{"formula": "α-SrMnO3", "sg": "P63/mmc", "xc": "a Pourbaix diagram (r2SCAN+U, with tabulated energies of ions and oxides)", "largest share of its atoms other than O and H that dissolve or leave as gas at pH 14 from 0.6 to 1.5 V [%]": 100, "volume of the solids with oxygen that it turns into where it is least stable at pH 14 from 0.6 to 1.5 V, over its own": 0.0, "largest driving force to decompose in water at pH 14 from 0.6 to 1.5 V [eV per atom]": 0.14}